{"compound": "ZnSbS3", "space_group": "C2/m", "method": "HSE06+D3(BJ)", "remark": "doubtful: it relaxed to a cell whose proportions differ from the given one's by over 8%", "calculated electronic band gap [eV]": 1.2}
{"compound": "MgZnS2", "space_group": "P-4m2", "system": "(001) in-plane biaxial strain of +1%", "method": "r²SCAN", "strain energy E_s [meV atom⁻¹]": 0.842, "average in-plane stress (σ_xx + σ_yy)/2 (tensile > 0) [GPa]": 0.671}
{"compound": "WNi", "space_group": "P4/mmm", "system": "at the lattice parameters of WIr", "method": "vdW-DF2", "density of states within about 0.2 eV of the Fermi energy [states/eV per atom]": 1.081, "mean carrier speed at the Fermi energy [10⁵ m/s]": 3.581, "maximum site-projected spin moment [μ_B]": 0.000}
{"compound": "Sc3Al4Ge2", "space_group": "P-62m", "method": "GGA-PBEsol", "V/N [Å³/atom]": 18}
{"compound": "CdAg2VS4", "space_group": "I-4", "method": "r²SCAN", "net spin moment [μB/atom]": 0.1}
{"compound": "CsKH2I4", "space_group": "I422", "system": "at the lattice parameters of CsRbH2I4", "method": "GGA-PBEsol", "remark": "without LO-TO splitting", "ω_max(Γ) [cm-1]": 888}
{"compound": "AgCuMnSiTe4", "space_group": "I-4", "method": "r²SCAN", "V/N [Å³/atom]": 29}
{"compound": "SrCaAg2Au2Si4", "space_group": "C222", "method": "HSE06", "V/N [Å³/atom]": 20}
{"compound": "Cu3In", "space_group": "I4/mmm", "method": "LDA", "remark": "doubtful: it includes the strain energy of another functional's geometry", "formation energy from the elements [eV per atom]": 0.0}
{"compound": "MoPt2-type VPt2", "method": "TM", "density of states within about 0.2 eV of the Fermi energy [states/eV per atom]": 0.664, "mean carrier speed at the Fermi energy [10⁵ m/s]": 4.776, "orientationally averaged unscreened plasma frequency [eV]": 5.756, "direction-averaged ρλ [10⁻¹⁶ Ω m²]": 8.321}
{"compound": "MnAsS4", "space_group": "C2/m", "method": "MS-PBEl", "net spin moment [μB/atom]": 0.4}
{"compound": "LaRuAs2", "space_group": "R-3m", "method": "r²SCAN", "density of states within about 0.2 eV of the Fermi energy [states/eV per atom]": 0.648, "mean carrier speed at the Fermi energy [10⁵ m/s]": 3.733, "G_H [GPa]": 38.37, "aggregate Young's modulus Y (VRH) [GPa]": 103.3, "elastic modulus C11 [GPa]": 192.7, "elastic modulus C12 [GPa]": 88.71}
{"compound": "AuAlTe2", "space_group": "I-42d", "method": "HSE06", "lowest zone-center optical phonon frequency (negative if imaginary) [cm-1]": 24.10}
{"compound": "GaAlAsBi", "space_group": "P3m1", "system": "at the lattice parameters of GaAlAsSb", "method": "r²SCAN", "average nearest-neighbor distance [angstrom]": 2.501, "Bi-site bond length averaged over the 4 nearest neighbours [angstrom]": 2.644}
{"compound": "rhombohedral WS2", "system": "+2.4% strain applied along the [1-100] axis", "method": "rev-vdW-DF2", "V/N [Å³/atom]": 18, "lab value": "unstrained WS2 (R3m): volume = 17.74 Å³/atom (diffraction)"}
{"compound": "Ba4Zn3CdSn4", "space_group": "Imm2", "method": "r²SCAN", "calculated electronic band gap [eV]": 0.0}